r2SCAN meta-GGA gives Nb substituting for Ta (next to 2 Mo, 2 Ta and 4 W) in Ta3W3Mo2 (space group Amm2) (1 in 12) a substitution energy of 0.1 eV.

HSE06 hybrid DFT gives a Co3 Ni2 Ru2(010) slab (space group Cm) (8.9 Å thick film) (remark: doubtful: it includes the strain energy of another functional's geometry) a surface energy of 1.9 J/m2.

r2SCAN meta-GGA gives Ge on the O site (site 2 of 3) in BaNb2O6 (barium metaniobate) (space group Pbam) (substitution level 1/24) a substitution energy of 8.2 eV.

HSE06 hybrid DFT gives Ag2TeS3 (space group Cc) a volume of 24 Å³/atom. When Ag2TeS3 (Cc) is measured, the volume is 22.90 Å³/atom (diffraction).

HSE06 hybrid DFT predicts that a Ba2 Pd1 Sn6(10-10) slab (space group P-3m1) (5.9 Å thick film) has a density of states within about 0.2 eV of the Fermi level of 0.303 states/eV per atom.

optPBE-vdW predicts that an Ag1 As2 Ce1(100) slab (space group P4/nmm) (4.0 Å thick film) has a net moment of 0.2 μB/atom.

r²SCAN+SOC gives a Sc1 Zn2 Zr1(110) slab (space group Fm-3m) (11.6 Å thick film) a surface energy of 1.6 J/m2.

HISS+SOC predicts that KBiSeTe (space group R3m) has a calculated band gap of 1.1 eV.